Simulation summary

Task: estimate the GGA-PBEsol result for TaRu (space group P4/mmm).
Answer: volume per atom 15.5 Å^3/atom
Measurements on it find a volume of 15.96 Å³/atom (diffraction).

Q: What does r²SCAN give for Rh8Ga (space group I4/mmm)?
A: The computed electronic band gap is 0.00 eV.

Q: What does EAM (force field) give for D022 TaPd3 (space group I4/mmm) (at 5 GPa)?
A: The volume per atom is 15.4 Å^3/atom.
Measurements on TaPd3 (I4/mmm) at ambient pressure find a volume of 15.01 Å³/atom (diffraction).

Q: What does r²SCAN give for WMo2TaO8 (space group P2/m) (+1.12% [100]/[001] shear strain)?
A: The computed electronic band gap is 0.00 eV.

Q: What does LDA (VWN) give for MgCd3SeTe3 (space group P3m1)?
A: The electron effective mass m* is 0.07 m0.

Q: What does MS2 give for Li2KICl2 (space group I-42m) (remark: doubtful: it includes the strain energy of another functional's geometry)?
A: The formation energy from the elements is -1.79 eV per atom.

Task: estimate the GGA-PBEsol result for Sr3Ca5Ni2S12 (space group R32) (-2.4% biaxial strain in the (11-20) plane, other dimensions held) (remark: doubtful: the gap is so narrow that the bands may be inverted).
Answer: electron effective mass m* 0.55 m0

Task: estimate the GGA-PBEsol result for Co6NiGe4 (space group P3m1).
Answer: density of states within about 0.4 eV of the Fermi energy 1.056 states/eV per atom, electron spin polarization in an energy window around E_F -30.07 %, Hill shear modulus 67.61 GPa, VRH-averaged elastic modulus E 181.7 GPa, elastic stiffness constant C11 319.7 GPa and elastic stiffness constant C12 199.5 GPa

Task: estimate the r²SCAN result for NaLiRaSnSe4 (space group I-4) (under biaxial strain of -1.6% in the (001) plane).
Answer: strong-absorption onset (α = 10 μm⁻¹) 2.984 eV, spectral reflectance at 589 nm 19.03 %, optical constant n at 589 nm 2.548, k at 589 nm 0.000, optical constant n at 193 nm 1.966 and k at 193 nm 1.696

Q: What does GGA-PBEsol give for MgZnO2 (space group R-3m)?
A: The ΔE (vs. Pna21 phase) is -0.29 meV/atom.

Task: estimate the HSE result for C12H20CoN2O12 (space group C2/m) (at 2 GPa).
Answer: largest atomic spin magnetic moment 2.758 μ_B

Q: What does r²SCAN give for Ac2HfN2O2 (space group I4/mmm) (remark: doubtful)?
A: The orientationally averaged effective hole mass (harmonic average) is 0.387 m0.

Q: What does rev-vdW-DF2 give for NaCaTlSi (space group F-43m)?
A: The v_L (polycrystal) is 3.649 km s⁻¹, the transverse sound velocity v_t of the polycrystalline aggregate is 2.131 km s⁻¹ and the Debye temperature (elastic) is 242.2 K.

Task: estimate the r2SCAN+SOC result for Mg4HfAg5 (space group P4/mmm).
Answer: density of states within about 0.2 eV of the Fermi energy 0.457 states/eV per atom

Q: What does PET-OMAD-S (machine-learned potential) give for KTlBa2Br6 (space group R3)?
A: The volume per atom is 41.1 Å^3/atom.

Task: estimate the r2SCAN+D3(BJ) result for Ga2Al4P5As (space group P3m1) (-4.5% (0001) biaxial strain, out-of-plane dimension fixed).
Answer: ΔE vs. the undeformed cell 65.69 meV/atom and direction-averaged in-plane stress σ_ip (positive for tension) -12.28 GPa

Q: What does GW (G0W0@r2SCAN) give for 2H-YCuO2 (under biaxial strain of -4.5% in the (0001) plane)?
A: The computed smallest direct gap is 3.627 eV and the optical transition energy (median) is 7.997 eV.

Q: What does PET-OMAD-S (machine-learned potential) give for TaAg3Al2 (space group P63/mmc)?
A: The compression modulus is 125 GPa.

Q: What does mBEEF give for rock-salt MgTe?
A: The computed smallest direct gap is 2.802 eV.
Experimentally, MgTe (F-43m) has a band gap of 3.67 eV (2 K).

Task: estimate the WC result for HoMg2 (space group Fd-3m).
Answer: density of states within about 0.2 eV of the Fermi energy 6.353 states/eV per atom, electron spin polarization in an energy window around E_F -88.89 % and largest atomic spin magnetic moment 3.481 μ_B

Task: estimate the GGA-PBEsol result for NdPt2Zn3 (space group P6/mmm).
Answer: ρ_calc 11.68 g/cm^3, mean nearest-neighbour (NN) spacing 2.685 angstrom, cell length a 5.345 angstrom, lattice constant c 4.197 angstrom and Nd-site bond length averaged over the 18 nearest neighbours 3.294 angstrom

Task: estimate the r²SCAN result for a 2D sheet of CdSn5O6 (isotropic in-plane strain of -1.6%).
Answer: mean nearest-neighbour (NN) spacing 2.161 angstrom, vertical distance between the top and bottom atoms 2.425 angstrom, shortest bond length from Cd to its first coordination sphere 2.168 angstrom and distance from Cd to its farthest first-shell neighbor 2.222 angstrom

Task: estimate the rMS-RPBEl result for Hf2W (space group C2/m).
Answer: density of states within about 0.2 eV of the Fermi energy 0.893 states/eV per atom

Task: estimate the M06-SX result for TaI3Br (space group C2/m) (remark: doubtful).
Answer: orientationally averaged effective hole mass (harmonic average) 0.665 m0

Task: estimate the PBEsol+D3(BJ) result for SiCl4 (space group I-43m) (at 0.5 GPa).
Answer: electron effective mass m* 0.80 m0

Task: estimate the GGA-PBEsol result for PbFCl-type LaSF.
Answer: ρ_calc 5.711 g/cm^3, mean nearest-neighbour (NN) spacing 2.668 angstrom, cell length a 4.001 angstrom, lattice constant c 6.899 angstrom and La-site bond length averaged over the 4 nearest neighbours 2.555 angstrom
When it is measured, the density is 5.581 g/cm³ (tetragonal PbFCl type, X-ray density) and a = 4.024 Å (PbFCl type, X-ray powder diffraction).

Task: estimate the r2SCAN+rVV10 result for X2-Sc2SiO5 (under biaxial strain of -0.75% in the (001) plane).
Answer: computed electronic band gap 5.11 eV

Task: estimate the r²SCAN result for AgCuAl2S4 (space group I-42m) (under biaxial strain of +1% in the (001) plane).
Answer: orientationally averaged effective hole mass (harmonic average) 0.708 m0, ΔE vs. the undeformed cell 1.079 meV/atom and direction-averaged in-plane stress σ_ip (positive for tension) 0.909 GPa

Task: estimate the HSE result for ZrV2SiC4 (space group P3m1) (on the lattice of ZrMo2SiC4).
Answer: magnetic moment 0.25 μ_B/atom

Task: estimate the TM result for Ta6FeP2 (space group P-62m) (+1.12% shear strain between [1-100] and [11-20]).
Answer: density of states within about 0.2 eV of the Fermi energy 0.700 states/eV per atom

Task: estimate the SCAN result for Ca2Ni2O5 (space group P4/mmm).
Answer: computed electronic band gap 0.00 eV

Q: What does r²SCAN give for In2AlSe4 (space group I-4)?
A: The density of states within about 0.2 eV of the Fermi energy is 0.331 states/eV per atom.